At the PET-MAD-S 1.6 (machine-learned potential) level, LiNaB₂O₄ (I4̄) (at 1.5 GPa) shows a volume of 8 Å³/atom.

At the GFN1-xTB (tight binding) level, B2NP (Pmm2) shows a volume of 12 Å³/atom.

According to DFT-PBEsol, Ga₅PAs₃Sb (Cm) has a volume of 23 Å³/atom.

At the PET-MAD-S 1.6 (machine-learned potential) level, TiCu₂MgO₄ (C2/m) shows a volume of 11 Å³/atom.

At the PET-MAD-S 1.6 (machine-learned potential) level, orthorhombic distrontium silicide shows a volume of 33 Å³/atom. Experimentally, it has a volume of 33.35 Å³/atom (diffraction).

According to rigid-ion Morse (force field), MnNiTi2O6 (R3) has a volume of 10 Å³/atom.

According to PET-MAD-S 1.6+D3(BJ) (machine-learned potential), In₂Sc₃Y₂N₇ (Imm2) has a volume of 13 Å³/atom.

According to DFT-PBE, In4As3P (P-43m) has a volume of 29 Å³/atom.